Simulation summary

According to DFT-PBEsol, LaYSbO2 in I4mm has a B0 of 73 GPa. According to MACE-MPA-0 (machine-learned potential), tetragonal lanthanum vanadate in I41/amd has a B0 of 107 GPa. In experiments on LaVO4 (I41/amd), the bulk modulus is 93 GPa (nanostructure, high-pressure XRD). At the MACE-MPA-0 (machine-learned potential) level, MnFe3PtNi3 in Imm2 shows a B0 of 171 GPa. At the DFT-PBEsol level, Zr8Bi in I4/mmm shows a B0 of 99 GPa. According to PET-MAD-S 1.6 (machine-learned potential), Ti4Nb4Zn in I4/mmm has a B0 of 122 GPa. At the DFT-PBEsol level, NaLiTa2S4 in P-3m1 shows a B0 of 89 GPa. According to PET-MAD-S 1.6 (machine-learned potential), Nb4RuRhAl6 in P-3m1 has a B0 of 169 GPa. At the DFT-PBEsol level, Ti3VC2N2 in C2/m shows a B0 of 295 GPa. According to hybrid DFT (HSE06), inverse perovskite Ba3PbO in Pm-3m has a B0 of 38 GPa. According to DFT (r2SCAN), Ba2Sr2S3O in I4/mmm has a B0 of 51 GPa. According to DFT-PBEsol, Sc2TaCo3 in P4/mmm has a B0 of 142 GPa. At the DFT-PBEsol level, CsLiTeCl6 in P312 shows a B0 of 13 GPa. At the DFT-PBEsol level, BeCdSe2 in Pmc21 shows a B0 of 63 GPa. According to DFT-PBEsol, Zr3RhGa5 in P-62m has a B0 of 139 GPa. According to MACE-MPA-0 (machine-learned potential), CoNi2Sb in P4/mmm has a B0 of 165 GPa. According to Stillinger-Weber (force field), Zn3Se2Te in I-4m2 has a B0 of 74 GPa. According to DFT-PBEsol, CsSrSbBr6 in P312 has a B0 of 10 GPa. According to DFT-PBEsol, Ba4SbI5 in C2/m has a B0 of 8 GPa. According to PET-MAD-S 1.6 (machine-learned potential), BaScAuS3 in Cmcm has a B0 of 56 GPa. At the CHGNet 0.3.0 (machine-learned potential) level, BaFe2P2O8 in R-3 shows a B0 of 48 GPa. According to SevenNet-l3i5+D3(BJ) (machine-learned potential), InGa3Te2Se2 in Cm has a B0 of 26 GPa. According to PET-MAD-S 1.6 (machine-learned potential), La3In2Ge in P-3m1 has a B0 of 55 GPa. At the MACE-MPA-0 (machine-learned potential) level, TiMoCu in P4/nmm shows a B0 of 171 GPa. At the DFT (r2SCAN) level, ilmenite magnesium metatitanate shows a B0 of 182 GPa. As measured, it has a bulk modulus of 161 GPa (single crystal, high-pressure single-crystal X-ray diffraction). According to DFT-PBEsol, BaSrNiF6 in P3m1 has a B0 of 82 GPa. According to DFT-PBEsol, FeCo2Pt5Ni2 in P4/mmm has a B0 of 249 GPa. According to EAM (force field), Ti4CoAg in P4/mmm has a B0 of 108 GPa. At the MACE-MPA-0 (machine-learned potential) level, La4Fe2AlGaC2 in I4/mmm shows a B0 of 73 GPa. According to MACE-MPA-0 (machine-learned potential), BaLa2O2 in I4/mmm has a B0 of 34 GPa. According to MACE-MPA-0 (machine-learned potential), CaPdSeO6 in P312 has a B0 of 101 GPa. At the DFT (r2SCAN) level, Mg2InAsN4 in Pmn21 shows a B0 of 146 GPa. At the DFT-PBEsol level, MgSnFeF6 in C2 shows a B0 of 62 GPa.